First-principles data

Calculations on Cr₂Pt₃ (I4/mmm) with PBEsol (remark: doubtful) yield a largest spin moment on one atom of 0.361 μB.

Calculations on Li₂CoInF₇ (Ima2) with PBE+U yield a largest spin moment on one atom of 2.780 μB.

Calculations on HgMnF6 (C2/m) with LDA yield a largest spin moment on one atom of 2.341 μB.

With TASK, we obtain for Pr₂Zr₂O₅S₂ (I4/mmm) (at 2.5 GPa) a largest spin moment on one atom of 1.856 μB.

Calculations on cesium trichlorovanadate(II) (CsVCl₃) (P6₃/mmc) with PBEsol (remark: doubtful: the run may have ended in a false, metastable or unconverged electronic or spin state) yield a largest spin moment on one atom of 1.866 μB. Measurements on it find an ordered moment of 1.97 μB (for V, neutron diffraction).

Calculations on C₆H₁₈Cr₂N₁₂ (R3̄) (+1.6% uniaxial strain along [1-100]) with rVV10 yield a largest spin moment on one atom of 2.666 μB, an energy relative to the unstrained cell of 0.178 meV/atom and a uniaxial stress, positive in tension of 0.414 GPa.

With r2SCAN, we obtain for β-Mn2V2O7 (C2/m) (-1.6% biaxial strain in the (001) plane) a largest spin moment on one atom of 4.115 μB, an energy relative to the unstrained cell of 2.465 meV/atom and a mean in-plane stress, positive in tension of -2.062 GPa. In experiments on unstrained Mn2V2O7 (alpha, triclinic, P-1), the ordered moment is 5.19 μB (single crystal, for Mn, 4 K, single-crystal neutron diffraction refinement).

Calculations on CrO (P42/mmc) (-0.8% biaxial strain in the (001) plane) with PBEsol yield a largest spin moment on one atom of 2.995 μB, a magnetocrystalline anisotropy (positive for an easy axis) of -0.087 meV/atom, a magnetocrystalline anisotropy per volume (positive for an easy axis) of -1.306 MJ/m³, an orbital moment of the most magnetic element of -0.014 μB, an energy relative to the unstrained cell of 0.584 meV/atom and a mean in-plane stress, positive in tension of -0.832 GPa.

Calculations on MnGa2Se4 (I-4) (-0.5% uniaxial strain along [001]) with r2SCAN yield a largest spin moment on one atom of 4.383 μB, a median energy of the optical transitions of 5.434 eV, an energy relative to the unstrained cell of 0.064 meV/atom and a uniaxial stress, positive in tension of -0.165 GPa. Experiment gives unstrained MnGa2Se4 (I-4) an ordered moment of 4.8 μB (for Mn, neutron powder diffraction at 4.2 and 3 K).

Calculations on distrontium iridium tetroxide (Sr₂IrO₄) (P4/mmm) (-3% biaxial strain in the (100) plane) with HLE16 yield a largest spin moment on one atom of 1.611 μB. When Sr2IrO4 (I41/acd) is measured, the ordered moment is 0.208 μB (for Ir, at 4 K, by neutron diffraction, on a single crystal).

Calculations on potassium hexabromoosmate(IV) (K₂OsBr₆) (Fm3̄m) with HSE06 (remark: doubtful: the run may have ended in a false, metastable or unconverged electronic or spin state) yield a largest spin moment on one atom of 1.544 μB.

With HSE06, we obtain for Sr₂CuCrO₃S (Pmmn) (spins 90° spiral) a largest spin moment on one atom of 2.767 μB.

Calculations on Rb₂AgCrI₆ (P3̄m1) with PBEsol yield a largest spin moment on one atom of 2.989 μB.

With AM05+U, we obtain for La₃FeAl₂O₉ (Cmmm) a largest spin moment on one atom of 4.312 μB.

With HLE17, we obtain for NdPd₂Sn₂ (I4/mmm) (-1% uniaxial strain along [100]) a largest spin moment on one atom of 3.486 μB.

With HSE06, we obtain for KFeO₆Br (P312) (at 5 GPa) a largest spin moment on one atom of 1.894 μB.

With HSE06, we obtain for Y2V2O7 (Fd-3m) (at 3 GPa) a largest spin moment on one atom of 1.001 μB.

Calculations on YMn₃Al₃GaO₁₂ (R3̄) (spins parallel) with SCAN+rVV10 yield a largest spin moment on one atom of 3.731 μB.

With r2SCAN, we obtain for CuGeF₆ (P1̄) a largest spin moment on one atom of 0.811 μB.

With MGGAC, we obtain for TlCrIO₆ (C2) (spins parallel) a largest spin moment on one atom of 2.055 μB.

Calculations on manganese(II) hexafluorotitanate (MnTiF₆) (Fm3̄m) with TASK yield a largest spin moment on one atom of 4.687 μB.

Calculations on BaFeSbO₆ (P312) (on the lattice of BaRuSbO6) with r2SCAN yield a largest spin moment on one atom of 2.626 μB and a median energy of the optical transitions of 3.744 eV.

Calculations on MnZnGa₄O₈ (F4̄3m) (+2% biaxial strain in the (111) plane, other dimensions held) with PBEsol yield a largest spin moment on one atom of 4.381 μB, an energy relative to the unstrained cell of 10.27 meV/atom and a mean in-plane stress, positive in tension of 7.861 GPa.

With HSE06, we obtain for K2MnGeF6 (R-3) (spins parallel) a largest spin moment on one atom of 4.625 μB.